Calculated properties

Task: estimate the PBEsol+DMFT at 600 K result for 6H hexagonal perovskite Ba₃Cr₂MoO₉.
Answer: magnetic ions' share of the states at the poorer edge of the gap by DMFT, taken as 0 if there is no gap or a wide band sets it 5 %

Task: estimate the r2SCAN result for CdIn2GeN4 [I-42m].
Answer: bulk modulus 150 GPa

Q: What does r2SCAN+rVV10 give for Ag3 Rb1 Se5 Sm2 [Cmcm, No. 63] (remark: 4f moments left out)?
A: The net moment is 0.00 μB per atom.

Task: estimate the r2SCAN result for Ca3 Mo2 O7 [Cmc2₁, No. 36].
Answer: largest altermagnetic splitting 0.07 eV, mean altermagnetic splitting 0.016 eV and lead of the best altermagnetic order over the best other 0.0 meV per magnetic atom

Task: estimate the r2SCAN result for Sr3Zr2O7 [Cmcm].
Answer: energy of formation -3.48 eV per atom

Q: What does r2SCAN give for Co1 Se4 V2 [C2/m, No. 12]?
A: The calculated band gap is 0.12 eV.

Task: estimate the r2SCAN result for hexagonal Laves phase MgCo₂.
Answer: volume 13.2 Å³ per atom

Q: What does r2SCAN give for the (112̄3) surface of Th2Zn17-type Sm₂Fe₁₅Al₂ [R3̄m, No. 166]?
A: The surface energy is 1.90 J/m².

Task: estimate the HSE06 result for In2 S2 Te1 [Cc, No. 9].
Answer: calculated least direct gap 1.00 eV

Q: What does r2SCAN give for Bi1 Li3 Pd4 [Pmma, No. 51]?
A: The volume is 15.3 Å³ per atom.

Task: estimate the GW (G₀W₀@r2SCAN) result for Tl2S3 [Cc].
Answer: calculated band gap 1.99 eV

Task: estimate the r2SCAN result for the (0001) surface of Ca3HgBi2 [P-3m1].
Answer: surface energy 0.44 J/m²

Task: estimate the r2SCAN result for D019 Fe₃Ge.
Answer: shear modulus 55.7 GPa and Young's modulus 147 GPa

Q: What does G0W0 with the Bethe-Salpeter equation (from r2SCAN) give for thortveitite-type In₂Ge₂O₇ [C2/m, No. 12]?
A: The calculated optical gap by G0W0 and the Bethe-Salpeter equation is 4.29 eV, the energy of the lowest direct exciton by G0W0 and the Bethe-Salpeter equation is 4.29 eV and the calculated binding energy of the exciton that the optical gap counts is 0.28 eV.
In experiments on In2Ge2O7 (C2/m), the band gap is 4.43 eV.

Q: What does r2SCAN give for Cr2Se3 [P-31c]?
A: The largest atomic moment is 3.02 μB, the magnetisation is 0.68 T, the size of the spin polarisation at Fermi level is 99 % and the lead of parallel spins over the best other order is 14 meV per magnetic atom.
In the lab, Cr2Se3 (R-3) shows an ordered moment of 2.6 μB (for Cr, 6.5 K, quoted from the magnetic structure study of Adachi et al.).

Task: estimate the r2SCAN result for Sb4 V5 [I4/m, No. 87].
Answer: largest atomic moment 1.86 μB, magnetisation 0.36 T and size of the spin polarisation at Fermi level 17 %